Calculated properties

N12-SX run on 1T-tin(IV) selenide (#164), ε_biax = +1.5% in the (10-10) plane, all other strains zero finished: computed bandgap energy = 1.40 eV [experiment: unstrained SnSe2 (1T layered hexagonal (trigonal), P-3m1): band gap 1.0 eV (optical absorption)]
AM05 run on Mn2NiZnC (manganese nickel zinc carbide) (#123), collinear up-up-down state finished: computed bandgap energy = 0.00 eV
hybrid DFT (HSE06) run on PdPtLiZn (I4/mmm), on the lattice of PdPtAuZn finished: computed bandgap energy = 0.00 eV
hybrid DFT (HSE06) run on SiSn (#164), uniaxially strained by +2% along [11-20] (remark: doubtful) finished: computed bandgap energy = 0.68 eV
HISS run on rock salt scandium antimonide finished: computed bandgap energy = 0.00 eV
hybrid DFT (HSE06) run on SrIr2P2 (I4/mmm), -1.5% uniaxial strain along [110] finished: computed bandgap energy = 0.00 eV
v2-sregTM run on CoIrAl intermetallic (#216), parallel spins finished: computed bandgap energy = 0.00 eV
HSE12s run on Co6AgAl2 intermetallic (#69) finished: computed bandgap energy = 0.00 eV
TASK run on beta-digallium triselenide (#9), uniaxially strained by +1% along [001] finished: computed bandgap energy = 2.35 eV [experiment: unstrained Ga2Se3 (β, Cc): band gap 1.98 eV (300 K, electrical)]
HSE12s run on Fe5Pt4Ni intermetallic (#123) finished: computed bandgap energy = 0.00 eV
DFT-LDA run on tetragonal YNbO4 (I41/a) finished: computed bandgap energy = 3.82 eV [experiment: YNbO4 (C2/c): band gap 4.4 eV (transmittance)]
DFT-LDA run on RhPt2Cu4Ni (I4/mmm) finished: computed bandgap energy = 0.00 eV
DFT-LDA run on Au3InSb2 (gold indium antimonide) (#63), uniaxially strained by +2% along [100] finished: computed bandgap energy = 0.00 eV
hybrid DFT (HSE06) run on Hg2Zn3Se4Te (#160) finished: computed bandgap energy = 0.70 eV
DFT-LDA run on Ga3AlN4 (gallium aluminum nitride) (#156) finished: computed bandgap energy = 2.43 eV [experiment: Al0.25Ga0.75N (alloy): optical gap 4.2 eV (film, nanostructure, 10 K, approximate absorption edge, waveguide layer in GaN quantum dot heterostructure, photoluminescence excitation)]
HSEsol run on Co3NiAl2 intermetallic (#8), ε_biax = +1.6% in the (100) plane, all other strains zero finished: computed bandgap energy = 0.00 eV
B1WC run on Ca2NbN3 (C2/c), -3% biaxial strain in the (010) plane, other dimensions held finished: computed bandgap energy = 3.18 eV
hybrid DFT (HSE06) run on TiNb2Ga3 intermetallic (#65) finished: computed bandgap energy = 0.00 eV
hybrid DFT (HSE06) run on Be3HgS4 (P-43m), on the lattice of Be3HgSe4 finished: computed bandgap energy = 3.00 eV
PBEsol+SOC run on BaAg2 intermetallic (#191) finished: computed bandgap energy = 0.00 eV
rev-vdW-DF2 run on O1-nickel dioxide (#164), strained +2.25% in shear between [11-20] and [1-100] finished: computed bandgap energy = 0.68 eV
mBJ run on Mg4Zn3O7 (R-3m), -3% biaxial strain in the (0001) plane, other dimensions held finished: computed bandgap energy = 4.54 eV
DFT (r2SCAN) run on LiPtSn (F-43m) finished: computed bandgap energy = 0.00 eV
MS-PBEl run on Co5Ga6 intermetallic (#71) finished: computed bandgap energy = 0.00 eV
HSE06+D3 run on In2TeSe (#156) finished: computed bandgap energy = 0.93 eV
vdW-DF-cx run on BaFeCoO6 (P312), at 1.5 GPa finished: computed bandgap energy = 0.00 eV
HSE06@PBE run on InAl5P6 (indium aluminum phosphide) (#21) finished: computed bandgap energy = 2.32 eV
MN15 run on Sc3YGaN5 (scandium yttrium gallium nitride) (#44) finished: computed bandgap energy = 2.89 eV
r²SCAN+rVV10 run on IrCuAl intermetallic (#74) finished: computed bandgap energy = 0.00 eV
r²SCAN+rVV10 run on FeIrPtGa intermetallic (#216), cell parameters taken from FeIrNiGa finished: computed bandgap energy = 0.00 eV
hybrid DFT (HSE06) run on Hf2ZrVN4 (hafnium zirconium vanadium nitride) (#47), at 6 gigapascals finished: computed bandgap energy = 0.00 eV
hybrid DFT (HSE06) run on fergusonite lutetium tantalate (#15), biaxially strained by -1% in the (100) plane finished: computed bandgap energy = 5.65 eV